DFT results

At the SevenNet-0 (machine-learned potential) level, Al2BInN4 (#6) shows a mean atomic volume of 10.7 A^3/atom.
According to LDA, MgPbSSe (R3m) (-0.8% biaxial strain in the (11-20) plane) has a mean atomic volume of 22.5 A^3/atom.
At the PBEsol level, NbWCAs (Pmma) shows a mean atomic volume of 14.0 A^3/atom.
At the PBE level, Mo2N3W (#187) shows a mean atomic volume of 10.1 A^3/atom.
At the SevenNet-0 (machine-learned potential) level, CdHg2 (#191) shows a mean atomic volume of 25.9 A^3/atom.
According to PET-OMAD-S (machine-learned potential), Hf3Sc (#194) has a mean atomic volume of 21.8 A^3/atom.
According to LDA, tetragonal perovskite lead titanate (+1.6% axial strain in the [110] direction) has a mean atomic volume of 12.0 A^3/atom. Experiment gives unstrained PbTiO3 (P4mm) a volume of 12.66 Å³/atom (90 K, diffraction).
At the PBEsol level, lithium niobate (#167) (P = 12 GPa) shows a mean atomic volume of 9.9 A^3/atom. When LiNbO3 (R-3c) at ambient pressure is measured, the volume is 10.29 Å³/atom (diffraction).